Simulation summary

Task: estimate the DFT (PBEsol) result for RuCoB2 (ruthenium cobalt boride) in P21/m.
Answer: formation energy per atom -0.32 eV/atom

Q: What does PET-OMat-S+D3(BJ) (machine-learned potential) give for GaAlO3 in Cm (-1.5% biaxial strain in the (100) plane)?
A: The volume is 10.0 A^3/atom.

Q: What does DFT (PBEsol) give for Fe3N4 (iron nitride) in Fd-3m?
A: The electronic density of states near the Fermi level (within about 0.4 eV) is 0.700 states/eV per atom, the spin polarization near the Fermi level is -27.02 %, the largest single-site spin moment (m_max) is 1.404 Bohr magnetons, the polycrystalline shear modulus in the Voigt-Reuss-Hill approximation is 103.9 GPa, the Hill-averaged Young's modulus is 279.3 GPa and the elastic constant C11 is 441.0 GPa.

Q: What does SCAN give for SnSi3 (tin silicide) in R3m (-1.5% axial strain in the [0001] direction)?
A: The total energy per atom referenced to zero strain is 2.667 meV atom⁻¹ and the axial stress under uniaxial loading (tensile positive) is -2.404 GPa.

Task: estimate the DFT (PBEsol) result for Li3Zn intermetallic in Fm-3m.
Answer: volume 15.8 A^3/atom

Q: What does DFT (r2SCAN) give for Ag3In4 intermetallic in I4/mmm (-1.5% axial strain in the [001] direction)?
A: The electronic density of states near the Fermi level (within about 0.2 eV) is 0.322 states/eV per atom, the total energy per atom referenced to zero strain is 0.667 meV atom⁻¹ and the axial stress under uniaxial loading (tensile positive) is -0.467 GPa.

Q: What does DFT (LDA) give for Hg2SSe in R3m (with the lattice vectors of Cd2SSe)?
A: The compression modulus is 72 GPa.

Task: estimate the MACE-MPA-0 (machine-learned potential) result for In3PAs2 in Pmm2 ((001)-plane biaxial strain: +2%, cell clamped out of plane) (remark: without LO-TO splitting).
Answer: ω_max(Γ) 294 cm^-1

Q: What does rSCAN give for FeTe in Cmcm (remark: doubtful: it includes the strain energy of another functional's geometry)?
A: The formation energy per atom is 0.26 eV/atom.

Task: estimate the PET-MAD-S 1.6 (machine-learned potential) result for Nb3AsP2 in Cm (Cm configuration, 50% heteroatomic pairs).
Answer: formation energy per atom -1.00 eV/atom

Q: What does DFT (PBE) give for Sc2BiAl3O9 (scandium bismuth aluminum oxide) in Cmmm?
A: The direction-averaged hole mass m_h (harmonic mean) is 0.994 m0.

Experiment gives unstrained Mo3TlTe3 (P63/m) a volume of 25.20 Å³/atom (diffraction).
Task: estimate the LAK result for Mo3TlTe3 (molybdenum thallium telluride) in P63/m (under biaxial strain of -1.5% in the (10-10) plane).
Answer: volume 28.3 A^3/atom

Task: estimate the LAK result for ScBi2FeO6 (scandium bismuth iron oxide) in R3 (under biaxial strain of +1.5% in the (0001) plane) (remark: not the ground state).
Answer: largest single-site spin moment (m_max) 4.128 Bohr magnetons

Task: estimate the hybrid DFT (HSE06) result for a nanosheet of copper(II) fluoride (CuF2).
Answer: calculated band gap E_g 4.86 eV

Task: estimate the DFT (PBEsol) result for hcp Zn in P63/mmc (+1.5% biaxial strain in the (11-20) plane).
Answer: lattice strain perpendicular to the (11-20) planes -0.541 %

When VN (Fm-3m) is measured, the formation enthalpy is -52 kcal/mol (298 K).
Q: What does DFT (PBEsol) give for vanadium nitride (VN) in Fm-3m?
A: The formation energy per atom is -1.17 eV/atom.